formula & symmetry & functional & result & experiment \\
\hline
CaFeN & P4₂/mmc & r²SCAN & spin polarisation of the current along its most favourable direction 0.0 %; largest altermagnetic band splitting 0.00 eV; mean altermagnetic band splitting 0.000 eV & - \\
Ta₄SiH₅ & P4/nmm & r²SCAN & calculated band-gap energy 0.00 eV & - \\
CdNiFe4O8 & R3m & r2SCAN+U & theoretical density 5.53 g/cm³; formation energy ΔEcp relative to the most competing phases 45 meV atom⁻¹ & Cd0.5Ni0.5Fe2O4 (alloy, spinel, Fd-3m): density 5.63 g/cm³ (ceramic, 298 K, X-ray density, X-ray diffraction) \\
KPt₂Zn₂ & P3̄m1 & r²SCAN & mean atomic volume 23.0 Å³/atom & - \\
VTcI6 & P42/m & r2SCAN+rVV10 & largest local moment 2.38 Bohr magnetons; saturation magnetic polarisation Js 0.00 T; magnetic energy difference ΔE = E_other − EFM (lowest-energy other order) -162 meV per magnetic atom & - \\
LuFeF₆ & Fm3̄m & r2SCAN+U & theoretical density 4.27 g/cm³; formation energy ΔEcp relative to the most competing phases 46 meV atom⁻¹ & - \\
NaBaN & P6̄2m & r²SCAN & ΔHf -0.16 eV atom⁻¹ & - \\
CaTi₂O₄ & Cmcm & r2SCAN+U+rVV10 & mean atomic volume 11.0 Å³/atom & volume 10.87 Å³/atom (diffraction) \\
Zr₃Pd₃Bi₄ & I4̄3d & GGA-PBE & mean atomic volume 22.6 Å³/atom & - \\
Fe6Si2P & P-62m & GGA-PBE & calculated band-gap energy 0.00 eV & - \\
Co₂(PO₄)F & I4₁/amd & r2SCAN+U+rVV10 & largest local moment 2.62 Bohr magnetons; saturation magnetic polarisation Js 0.00 T; magnetic energy difference ΔE = E_other − EFM (lowest-energy other order) -13 meV per magnetic atom & - \\
potassium iron disulfide & I4̄2d & r2SCAN linear response & linear-response magnon bandwidth W 192 meV; Weiss temperature from linear-response exchange parameters -1474 K; linear-response magnon speed 69.6 km/s; Néel temperature in the mean-field approximation (linear response) 1560 K & - \\
Cs₅MnO₄ & P1̄ & r²SCAN & theoretical density 4.73 g/cm³; E_coh 3.25 eV atom⁻¹ & - \\
ScNi₂Al₃ & P6/mmm & r²SCAN & mean atomic volume 14.8 Å³/atom & - \\
V₂Os₃Si & I4/mmm & r²SCAN & largest local moment 0.75 Bohr magnetons; saturation magnetic polarisation Js 0.00 T; spin polarization ratio at the Fermi energy (absolute value) 0.0 % & - \\
LuFe₄Ge₂ & Pnnm & r²SCAN & theoretical density 8.82 g/cm³; formation energy ΔEcp relative to the most competing phases 28 meV atom⁻¹; E_coh 4.67 eV atom⁻¹; electronic DOS g(EF) 0.45 per eV per atom & - \\
Mg₅Ir₂Pt & P4/nmm & r²SCAN & mean atomic volume 16.4 Å³/atom & - \\
TiWO4 & I41md & r2SCAN+U & theoretical density 7.39 g/cm³ & - \\
LiB6 & Cmmm & GGA-PBE & theoretical density 2.29 g/cm³; formation energy ΔEcp relative to the most competing phases -23 meV atom⁻¹; E_coh 5.75 eV atom⁻¹ & - \\
Ba₂Pt & R3̄m & r²SCAN & mean atomic volume 46.0 Å³/atom & - \\
LaAcBiI₅ & C2/m & r2SCAN+rVV10 & theoretical density 6.29 g/cm³; formation energy ΔEcp relative to the most competing phases 36 meV atom⁻¹; E_coh 3.82 eV atom⁻¹ & - \\
Ba₂MnBi₂ & Ibam & r²SCAN & theoretical density 6.43 g/cm³; formation energy ΔEcp relative to the most competing phases -29 meV atom⁻¹; E_coh 3.29 eV atom⁻¹ & - \\
Sr₂NiPoO₆ & C2/m & r2SCAN+U & theoretical density 6.78 g/cm³; formation energy ΔEcp relative to the most competing phases -9 meV atom⁻¹ & - \\
LiBeBN₂ & P2/m & r²SCAN & calculated band-gap energy 2.69 eV & - \\
NaMnCl3 & R-3 & r2SCAN+U & theoretical density 2.62 g/cm³; formation energy ΔEcp relative to the most competing phases 3 meV atom⁻¹ & density 2.62 g/cm³ (ilmenite type, 293 K, immersion in toluene) \\
BaZnPH & P4/nmm & r²SCAN & r2SCAN electronic dielectric constant 7.49 & - \\
Rb4Au3I7 & C2/m & GGA-PBE & ΔHf -0.88 eV atom⁻¹ & - \\
LiV₄S₈ & P3̄m1 & GGA-PBEsol & mean atomic volume 16.6 Å³/atom & - \\
Cu₅Se₂S₁₀ & P2/m & r2SCAN+rVV10 & theoretical density 4.48 g/cm³; formation energy ΔEcp relative to the most competing phases 36 meV atom⁻¹; E_coh 3.50 eV atom⁻¹; electronic DOS g(EF) 0.45 per eV per atom & - \\
cesium thioantimonate(V) & I4̄3m & r²SCAN & net magnetic moment μ 0.00 Bohr magnetons per atom & - \\
TlYSe₂ & R3̄m & HSE & ΔHf -1.56 eV atom⁻¹ & - \\
Gd₂Mn₂I & Cmcm & r2SCAN+rVV10 & largest local moment 7.27 Bohr magnetons; saturation magnetic polarisation Js 0.00 T; spin polarization ratio at the Fermi energy (absolute value) 0.0 % & - \\